First-principles data

formula  space group  case  method  intrinsic resistivity at 300 K [micro-ohm cm]  experiment
tetragonal intermetallic Mg$_2$Y$_3$Ag  P4/mmm, No. 123  -  GGA-PBEsol  52.6  -
orthorhombic intermetallic Ti$_2$Al  Immm, No. 71  -  r²SCAN  24.6  -
cubic intermetallic Ba$_3$Y  Fm-3m, No. 225  -  GGA-PBEsol  63.5  -
orthorhombic intermetallic Sr$_2$Ga$_2$Al  Immm, No. 71  -  GGA-PBEsol  58.0  -
LaPt2As2  I4/mmm  -  GGA-PBEsol  27.6  -
cubic intermetallic Nb$_2$MoRu  Fm-3m, No. 225  -  r²SCAN  11.4  -
cubic intermetallic InAuSn  F-43m, No. 216  -  r²SCAN  12.3  -
tetragonal intermetallic Pd$_3$AgCu$_2$  P4/mmm, No. 123  -  GGA-PBEsol  4.7  -
hexagonal HfVN$_2$ (hafnium vanadium nitride)  P-6, No. 174  with the lattice vectors of NbVN$_2$  r²SCAN  57.1  -
tetragonal Hf$_2$TiN$_3$ (hafnium titanium nitride)  I4/mmm, No. 139  -  GGA-PBEsol  20.8  -
B2 RuAl  Pm-3m  -0.5% biaxial strain in the (110) plane  r²SCAN  6.7  unstrained RuAl (Pm-3m): resistivity 14.3 μΩ cm (polycrystal, 300 K, van der Pauw)
tetragonal RhPtNi$_2$Ge$_2$ (rhodium platinum nickel germanide)  P4mm, No. 99  -  GGA-PBEsol  23.5  -